Q: What does HSE03 give for a free-standing 2D crystal of PbMnCl₂I₂ (in-plane strain: +2.4%, biaxial)?
A: The theoretical bandgap energy is 3.47 eV.

Q: What does rev-vdW-DF2 give for hexagonal AlTiGeN (P6̄m2) (biaxially strained by -1% in the (0001) plane)?
A: The theoretical bandgap energy is 0.00 eV.

Q: What does PBE give for trigonal MoTi₂N₃ (P3̄m1)?
A: The theoretical bandgap energy is 0.00 eV.

Q: What does PBE give for HfZrSn2O8 (C2/m) (on the lattice of HfZrTi2O8)?
A: The theoretical bandgap energy is 2.68 eV.

Task: estimate the LDA result for hexagonal ordered Ta₀.₅Nb₀.₅C (P6̄m2) (biaxially strained by -2.4% in the (0001) plane).
Answer: theoretical bandgap energy 0.00 eV

Q: What does HSE06@PBE give for tetragonal Ge₂InTaO₆ (P4/mmm)?
A: The theoretical bandgap energy is 2.13 eV.

Q: What does PBEsol give for tetragonal RbMnTe₂ (I4̄m2)?
A: The theoretical bandgap energy is 0.00 eV.

Task: estimate the PBE+D3(BJ) result for hexagonal tungsten(IV) sulfide (P6₃/mmc) (biaxially strained by -1.5% in the (0001) plane).
Answer: theoretical bandgap energy 0.91 eV
Measurements on unstrained WS2 (2H, P63/mmc) find a band gap of 1.35 eV (bulk).

Task: estimate the PBE0@PBE result for B20 RuGe (at 3 gigapascals) (remark: doubtful: the step to a band edge, which was taken from another method's bands, may not hold here).
Answer: theoretical bandgap energy 0.77 eV
As measured, RuGe (B20 cubic, P213) at ambient pressure has a band gap of 0.15 eV (ceramic, electrical resistivity).

Task: estimate the LDA result for trigonal BAl₃P₂As₂ (P3m1).
Answer: theoretical bandgap energy 0.59 eV

Task: estimate the r2SCAN+rVV10 result for orthorhombic Ga₃NSb₂ (Immm).
Answer: theoretical bandgap energy 0.00 eV

Task: estimate the PBEsol+D3(BJ) result for monoclinic ordered Ga₀.₂₅Al₀.₇₅N (Cc).
Answer: theoretical bandgap energy 3.20 eV
As measured, Ga0.25Al0.75N (alloy, P63mc) has a band gap of 5.2 eV (film, doped, 295 K, photoluminescence).

Q: What does AM05 give for wurtzite magnesium selenide (P6₃mc) (biaxially strained by +1.5% in the (112̄0) plane)?
A: The theoretical bandgap energy is 2.59 eV.
As measured, unstrained MgSe (zinc blende, F-43m) has a band gap of 4.05 eV (300 K).

Task: estimate the GW (G₀W₀@PBE) result for trigonal BeZnSe₂ (P3m1).
Answer: theoretical bandgap energy 3.52 eV

Task: estimate the r2SCAN0 result for trigonal Sn₂GeSe₆ (P3̄1m) (+2.4% (0001) biaxial strain, out-of-plane dimension fixed).
Answer: theoretical bandgap energy 1.95 eV

Q: What does HSE06@PBE give for cubic barium zirconium oxide (Pm3̄m) (keeping the SrZrO₃ lattice)?
A: The theoretical bandgap energy is 5.14 eV.
Measurements on unstrained BaZrO3 (cubic perovskite, Pm-3m) find a band gap of 4.74 eV (UV-visible transmittance).

Q: What does revPBE+D3 give for Ag2InGaSe4 (I-4) (-1.2% biaxial strain in the (110) plane)?
A: The theoretical bandgap energy is 0.41 eV.
In experiments on unstrained AgGa0.5In0.5Se2 (alloy, I-42d), the band gap is 1.4 eV (optical transmission edge).

Task: estimate the HSE06@PBE result for tetragonal bismuth oxyselenide (I4/mmm) (uniaxial ε_[001] = +4.5%, ε⊥ = 0).
Answer: theoretical bandgap energy 1.20 eV

Q: What does PBEsol give for cubic Pt₃Hg (Pm3̄m) (+1.6% (111) biaxial strain, out-of-plane dimension fixed)?
A: The theoretical bandgap energy is 0.00 eV.

Q: What does optB88-vdW give for ReIrCu2N6 (R-3) (at 8 GPa)?
A: The theoretical bandgap energy is 0.00 eV.

Task: estimate the r2SCAN result for monoclinic Pb₇S₆Se (C2/m) (uniaxial [001] strain of -1%).
Answer: theoretical bandgap energy 0.59 eV

Q: What does HSEsol give for rutile (titanium(IV) oxide) (at 7.5 gigapascals)?
A: The theoretical bandgap energy is 3.26 eV.
Experiment gives TiO2 (rutile, P42/mnm) at ambient pressure a band gap of 3.1 eV (bulk).

Task: estimate the revPBE result for trigonal ordered Ge₀.₇₅Si₀.₂₅ (P3m1) (-4.5% (0001) biaxial strain, out-of-plane dimension fixed) (remark: doubtful: the gap is so narrow that the bands may be crossed or inverted).
Answer: theoretical bandgap energy 0.08 eV

Task: estimate the HSE06@PBE result for orthorhombic barium metastannate (Imma) (uniaxial [001] strain of +0.8%).
Answer: theoretical bandgap energy 2.47 eV
Experiment gives unstrained BaSnO3 (perovskite, Pm-3m) a band gap of 3.0 eV (approximate).